With r2SCAN, we obtain for the (100) AlTi$_{4}$ surface [Imma, No. 74] a work function Φ of 4.2 eV.
Calculations on BiHSe$_{2}$O$_{6}$ [Cc, No. 9] with r²SCAN, static, by perturbation theory yield a max. static d$_{eff}$ (all polarizations parallel) of 3.40 pm/V and a static Kurtz–Perry effective NLO coefficient d$_{KP}$ of 1.65 pm/V.
Calculations on the (100) Cu$_{2}$SrS$_{2}$ surface [I4$_{1}$/amd, No. 141] with r2SCAN yield an E$_{surf}$ of 0.4 J/m^2.
Calculations on KBaPSe4 [Pnma] with HSE06 yield a calculated bandgap of 2.0 eV.
Calculations on Bi4O4Se3 [Amm2] with r²SCAN+rVV10 yield a density ρ of 8.78 g/cc, an E$_{compound}$ − E$_{competing}$ phases of 55 meV atom⁻¹ and a cohesive energy per atom of 3.66 eV atom⁻¹.
With r²SCAN+rVV10, we obtain for the (113) surface of TaW7 [P4/mmm] an E$_{surf}$ of 4.2 J/m^2.
Calculations on TiMg$_{4}$N$_{4}$ [Cmcm, No. 63] with r2SCAN yield a bulk modulus B of 138 GPa.
Calculations on Sn$_{2}$O$_{9}$P$_{2}$ [C2/m, No. 12] with Boltzmann equation in the hybrid HSE06 yield a relative coherence contribution to the lattice thermal conductivity at 300 K (BTE, HSE06) of 13.02 %, a ratio of maximum to minimum directional lattice thermal conductivity at 300 K from the Boltzmann transport equation with HSE06 of 2.38, a HSE06-BTE phonon thermal conductivity at 300 K, minimised over all directions of 2.18 W/m·K, a HSE06-BTE average phonon linewidth normalized by frequency at 300 K of 3.64 % and an orientation-averaged phonon thermal conductivity at 300 K calculated with the HSE06 hybrid functional of 3.38 W/m·K.
With r2SCAN, we obtain for the (010) FeGe$_{3}$ surface [P$\bar{1}$, No. 2] an E$_{surf}$ of 0.6 J/m^2.
With the bands' velocities (r²SCAN, with PBEsol's spin-orbit correction), we obtain for CsCl-type AlIr a ħω_p (r²SCAN) of 3.97 eV.
With r2SCAN, we obtain for the (111) L12 Rh$_{3}$Ta surface a work function Φ of 4.9 eV.
With Boltzmann equation in r²SCAN+rVV10, we obtain for Be$_{2}$ZnTe$_{3}$ [Imm2, No. 44] (temperature: 300) a BTE-calculated mean phonon thermal conductivity κ$_{ph}$ at 300 K using the r²SCAN functional of 21.46 W/m·K, a minimum principal component of κ$_{ph}$(300 K) from the BTE at the r²SCAN level of 19.39 W/m·K, a κ$_{L}$,max/κ$_{L}$,min at 300 K (r2SCAN, BTE) of 1.29, a r2SCAN BTE mode-averaged phonon linewidth normalized by frequency at 300 K of 0.52 % and an off-diagonal fraction κ$_{OD}$/κ$_{L}$ at 300 K (BTE, r2SCAN) of 0.29 %.
With HSE06+D3, we obtain for InSiS$_{3}$ [P$\bar{3}$1m, No. 162] a mean lattice contribution to the thermal conductivity at 300 K with all elements monoisotopic (Boltzmann equation, HSE06) of 5.53 W/m·K.
Calculations on MoSc$_{6}$O$_{12}$ [R$\bar{3}$, No. 148] with HSE06 yield a mean atomic volume of 11 Å³/atom.
With PBEsol, we obtain for Cu$_{2}$YSi$_{2}$ [I4/mmm, No. 139] a bulk modulus B of 129 GPa.
With Boltzmann equation in r²SCAN, we obtain for Ga$_{2}$Zn$_{3}$O$_{6}$ [R3m, No. 160] an off-diagonal fraction κ$_{OD}$/κ$_{L}$ at 300 K (BTE, r2SCAN) of 3.00 %, a κ$_{L}$,max/κ$_{L}$,min at 300 K (r2SCAN, BTE) of 1.18, a minimum principal component of κ$_{ph}$(300 K) from the BTE at the r²SCAN level of 9.31 W/m·K, a r2SCAN BTE mode-averaged phonon linewidth normalized by frequency at 300 K of 2.80 %, a BTE-calculated mean phonon thermal conductivity κ$_{ph}$ at 300 K using the r²SCAN functional of 10.44 W/m·K and an average lattice thermal conductivity at 300 K for a grain size of 20 nm (r2SCAN) of 4.42 W/m·K.
Calculations on YIn [Cmcm] with r2SCAN yield a mean atomic volume of 28 Å³/atom. In experiments on YIn (Pm-3m), the volume is 27.65 Å³/atom (diffraction).
Calculations on the (001) Ga$_{2}$Cd$_{3}$Te$_{6}$ surface [C2, No. 5] with r2SCAN yield an E$_{surf}$ of 0.3 J/m^2.
Calculations on Tb<sub>2</sub>PdSb<sub>4</sub> (terbium palladium antimonide) [No. 115] with r2SCAN yield a formation energy per atom of -0.9 eV atom⁻¹.
With Eliashberg theory (on r²SCAN's linear response, with PBEsol's spin-orbit correction), we obtain for InZnPt$_{6}$ [P4/mmm, No. 123] a product λ⟨ω²⟩ of EPC constant and mean square phonon frequency in r2SCAN, with any SOC correction of 77 meV² and an Allen-Dynes logarithmic average frequency ω$_{ln}$ (r2SCAN, any SOC correction included) of 10.3 meV.
With r2SCAN, we obtain for Au$_{5}$Pd$_{5}$Y$_{2}$ [C2/m, No. 12] a phonon-limited electrical resistivity at 300 K in the lowest-resistivity direction of 8.60 μΩ-cm.
With the Bethe-Salpeter equation for an X-ray absorption spectrum (on r²SCAN's bands), we obtain for ilmenite-type calcium tin oxide a σ$_{abs}$ at the first O K-edge XAS peak (BSE) of 1.65 Mb.
With r2SCAN, we obtain for the (10$\bar{1}$2) Co$_{3}$U$_{2}$Si surface [P6$_{3}$/mmc, No. 194] a work function Φ of 2.9 eV.
With HSE06, we obtain for GaInZn$_{2}$O$_{5}$ [P6$_{3}$/mmc, No. 194] a formation energy per atom of -1.7 eV atom⁻¹.
Calculations on half-Heusler PtScSb with HSE06 yield a calculated lowest direct bandgap of 1.31 eV.
Calculations on the (112) CdAg$_{2}$GeS$_{4}$ surface [I$\bar{4}$, No. 82] with r²SCAN+rVV10 yield an E$_{surf}$ of 0.7 J/m^2.
Calculations on Hg$_{2}$Mg$_{3}$Se$_{5}$ [I$\bar{4}$m2, No. 119] with DD-RSH-CAM with spin-orbit coupling yield a calculated minimum direct energy gap less the fundamental gap with the dielectric-dependent range-separated hybrid DD-RSH-CAM of 0.00 eV.
With r²SCAN+rVV10, we obtain for the (40$\bar{1}$) Y$_{6}$C$_{2}$N surface [C2/m, No. 12] an E$_{surf}$ of 1.2 J/m^2.
With Boltzmann equation in r²SCAN, we obtain for CsAgSe$_{2}$O$_{8}$ [C2/m, No. 12] an off-diagonal fraction κ$_{OD}$/κ$_{L}$ at 300 K (BTE, r2SCAN) of 22.00 %, a κ$_{L}$,max/κ$_{L}$,min at 300 K (r2SCAN, BTE) of 6.01, a minimum principal component of κ$_{ph}$(300 K) from the BTE at the r²SCAN level of 0.40 W/m·K, a r2SCAN BTE mode-averaged phonon linewidth normalized by frequency at 300 K of 6.10 % and a BTE-calculated mean phonon thermal conductivity κ$_{ph}$ at 300 K using the r²SCAN functional of 1.19 W/m·K.
With Boltzmann equation in r²SCAN+U, we obtain for AuCrO4 [P-1] (remark: without scattering by spins) a κ$_{L}$,max/κ$_{L}$,min at 300 K from the r²SCAN+U phonon BTE of 2.47, a minimum over directions of the lattice thermal conductivity κ$_{l}$ at 300 K from Boltzmann transport using r2SCAN with a Hubbard U correction of 6.13 W/m·K and an average lattice thermal conductivity at 300 K (r2SCAN+U) of 11.42 W/m·K.
With DD-RSH-CAM with spin-orbit coupling, we obtain for copper barium tin selenide (BaCu$_{2}$SnSe$_{4}$) [Ama2, No. 40] a calculated minimum direct energy gap less the fundamental gap with the dielectric-dependent range-separated hybrid DD-RSH-CAM of 0.00 eV.
Calculations on the (11$\bar{2}$0) ZnPt$_{2}$Ti$_{3}$ surface [P$\bar{3}$m1, No. 164] with r2SCAN yield a work function Φ of 4.2 eV.